DFT results

formula & space group & functional & remark & energy of formation [eV per atom] & measured \\
\hline
cubic CsRbIn$_{2}$Cl$_{6}$ & F$\bar{4}$3m, #216 & LAK & doubtful: it includes the strain energy of another functional's geometry & -1.80 & - \\
orthorhombic Ti$_{4}$CN$_{3}$ & Pmmm, #47 & r2SCAN+rVV10 & doubtful: it includes the strain energy of another functional's geometry & -1.81 & - \\
PrMn2Ge2C & P4/mmm & MACE-MPA-0 (machine-learned potential) & - & -0.39 & - \\
Fe7Ge4 & P-6m2 & DFT-r2SCAN & doubtful & 0.04 & - \\
CdSiBi2 & P-4m2 & PET-MAD-S 1.6 (machine-learned potential) & - & 0.31 & - \\
monoclinic K$_{2}$MgMnF$_{6}$ & C2/m, #12 & DFT-PBE & - & -2.86 & - \\
TiGe2O6 & C222 & DFT-PBEsol & - & -2.08 & - \\
TiMoN2 & P4/mmm & PET-OMAD-S (machine-learned potential) & - & -1.10 & - \\
cubic RbMn$_{7}$O$_{12}$ & Im$\bar{3}$, #204 & PBE+U & - & -1.90 & - \\
rhombohedral InAgBr$_{2}$ & R3m, #160 & PET-MAD-S 1.6 (machine-learned potential) & - & -0.60 & - \\
trigonal WMoS$_{2}$Se$_{2}$ & P3m1, #156 & PBE+D3(BJ) & - & -0.80 & - \\
tetragonal ordered Hf$_{0.75}$Ti$_{0.25}$O$_{2}$ & P$\bar{4}$m2, #115 & DFT-PBE & doubtful: it includes the strain energy of another functional's geometry & -3.23 & - \\
MnAs & Pnma & DFT (LDA) & - & -0.28 & MnAs (P63/mmc): formation enthalpy -56.91 kJ/mol (powder) \\
hexagonal LaVSe$_{4}$ & P$\bar{6}$m2, #187 & PBE+D3(BJ) & - & -0.74 & - \\
MgSc2ZrO6 & P21/c & MACE-MPA-0 (machine-learned potential) & - & -3.38 & - \\
orthorhombic NbTi$_{3}$Si$_{4}$ & Pmmm, #47 & DFT-PBE & - & -0.49 & - \\
trigonal InGa$_{2}$YN$_{4}$ & P3m1, #156 & PET-MAD-S 1.6 (machine-learned potential) & - & -0.66 & - \\
rhombohedral GeMoCSn & R3m, #160 & LAK & doubtful: it includes the strain energy of another functional's geometry & 0.74 & - \\
rutile HfO$_{2}$ & P4$_{2}$/mnm, #136 & LAK & doubtful: it includes the strain energy of another functional's geometry & -3.94 & HfO2 (phase not stated): formation enthalpy -271 kcal/mol (298 K) \\
LaHfFe4Si4 & C2/m & SevenNet-0 (machine-learned potential) & - & -0.65 & - \\
hexagonal RhPtCu$_{6}$ & P$\bar{6}$m2, #187 & LAK & doubtful: it includes the strain energy of another functional's geometry & -0.07 & - \\
Ta3WO8 & P2/m & DFT-r2SCAN & doubtful: it includes the strain energy of another functional's geometry & -2.61 & - \\
CdGe2SnO5 & P3m1 & optB88-vdW & - & -1.14 & - \\
rhombohedral MoVC$_{2}$ & R$\bar{3}$m, #166 & DFT-PBE & doubtful: it includes the strain energy of another functional's geometry & -0.20 & - \\
trigonal InBP$_{2}$ & P3m1, #156 & PBE+D3 & - & 0.13 & - \\
tetragonal Li$_{2}$CaI$_{4}$ & P$\bar{4}$2m, #111 & DFT-PBE & - & -1.46 & - \\
cubic MnCrGe$_{2}$ & Fm$\bar{3}$m, #225 & DFT (LDA) & - & 0.09 & - \\
orthorhombic BaSrTi$_{2}$O$_{6}$ & Imm2, #44 & DFT-PBEsol & doubtful: it includes the strain energy of another functional's geometry & -3.19 & - \\
trigonal ordered PbSi$_{0.5}$Ge$_{1.5}$ & P3m1, #156 & SevenNet-l3i5 (machine-learned potential) & - & 0.15 & - \\
MgMnS2 & P-4m2 & TPSS & doubtful: it includes the strain energy of another functional's geometry & -1.07 & - \\
trigonal CoIr$_{3}$Ni$_{2}$Si$_{3}$ & P3m1, #156 & DFT-r2SCAN & doubtful: it includes the strain energy of another functional's geometry & -0.14 & - \\
rhombohedral ordered SnS$_{1.75}$Se$_{0.25}$ & R3m, #160 & DFT-PBEsol & - & -0.44 & - \\